DFT results

Within r²SCAN, Mn3Co2Si (#227) is found to have a cell volume per atom of 12 A^3/atom.
Li4Ga3AlGe4 (#121) was studied in r²SCAN, where its cell volume per atom equals 18 A^3/atom.
Ag4MnO3S (#1) was studied in r2SCAN+rVV10, where its cell volume per atom equals 15 A^3/atom.
Within r²SCAN, zirconium(IV) nitride (#12) (spin-restricted) is found to have a cell volume per atom of 14 A^3/atom. Measurements on Zr3N4 (I-43d) find a volume of 10.94 Å³/atom (diffraction).
ZrAsF (C2) was studied in r2SCAN+rVV10, where its cell volume per atom equals 17 A^3/atom.
Within r²SCAN, alpha-quartz GeO2 (P3121) is found to have a cell volume per atom of 14 A^3/atom. Experiment gives GeO2 (P3121) a volume of 13.54 Å³/atom (298 K, diffraction).
PtAu2MoO6 (#15) was studied in r²SCAN, where its cell volume per atom equals 15 A^3/atom.
NiPtS2 (#26) was studied in r2SCAN+rVV10, where its cell volume per atom equals 16 A^3/atom.
Within r²SCAN, V4CrRh (#8) is found to have a cell volume per atom of 13 A^3/atom.
Sr2ZrSe4 (#65) was studied in r²SCAN, where its cell volume per atom equals 32 A^3/atom.
Within HSE, vanadium dioxide (#29) is found to have a cell volume per atom of 10 A^3/atom. In experiments on VO2 (P21/c), the volume is 9.79 Å³/atom (diffraction).
Within r2SCAN+rVV10, AuSbO2 (#1) is found to have a cell volume per atom of 14 A^3/atom.
Within r2SCAN+U, NiCo3F12 (C2/c) is found to have a cell volume per atom of 12 A^3/atom.
Within r2SCAN+rVV10, NbRuS4 (#1) is found to have a cell volume per atom of 17 A^3/atom.
NbBe12 (#63) was studied in r²SCAN, where its cell volume per atom equals 9 A^3/atom.
Within r²SCAN, SrHf2CoP4 (#10) is found to have a cell volume per atom of 20 A^3/atom.
Within r2SCAN+rVV10, Fe2AlSb (P21) is found to have a cell volume per atom of 15 A^3/atom.
Within r2SCAN+rVV10, Ni2Hf2GeTe5 (#166) is found to have a cell volume per atom of 24 A^3/atom.
Within r²SCAN, Ba2Cu2Se3 (#44) is found to have a cell volume per atom of 31 A^3/atom.
Ca2NiMoO6 (Cmc21) was studied in r2SCAN+U, where its cell volume per atom equals 16 A^3/atom.
Within r2SCAN+rVV10, GeSbSe4 (P-1) is found to have a cell volume per atom of 29 A^3/atom.
Within r²SCAN, NaLiInGe (#164) is found to have a cell volume per atom of 22 A^3/atom.
ScGa3N4 (P3m1) was studied in r²SCAN, where its cell volume per atom equals 12 A^3/atom.
Within r2SCAN+U, Y2Cu2O5 (#11) is found to have a cell volume per atom of 14 A^3/atom. In the lab, Y2Cu2O5 (Pna21) shows a volume of 13.05 Å³/atom (diffraction).